First-principles data

Q: What does DFT (PBE) give for Mn6SnBi (space group P-6m2, no. 187) (-3% (11-20) biaxial strain, out-of-plane dimension fixed)?
A: The computed Eg is 0.00 eV.

Q: What does DFT-LDA give for SrZrRu6Si4 (space group P6/mmm, no. 191) (at 8 GPa)?
A: The density of electronic states g(E) within roughly 0.4 eV on either side of the Fermi level is 0.804 states/eV per atom.

Task: estimate the rigid-ion Morse (force field) result for cubic perovskite SrTiO3 (optimized from Pm-3m input geometry).
Answer: G_Hill 96.33 GPa, aggregate Young's modulus Y (VRH) 242.9 GPa, C11 255.2 GPa, C12 125.9 GPa, C44 125.9 GPa and Poisson's ratio (Hill) 0.261
Measurements on it find a shear modulus of 116.78 GPa (perovskite, cubic, 298 K, Hill average of single-crystal constants, ultrasonic pulse), a Young's modulus of 285 GPa, a C11 of 316 GPa (cubic, single crystal, 298 K, adiabatic), a C12 of 102.7 GPa (cubic, single crystal, 298 K), a C44 of 124 GPa (single crystal) and a Poisson's ratio of 0.232 (bulk).

Q: What does DFT-LDA give for w-BN (space group P6_3mc, no. 186)?
A: The volume per atom is 5.7 Å³ per atom.
When BN (F-43m) is measured, the volume is 5.91 Å³/atom (diffraction).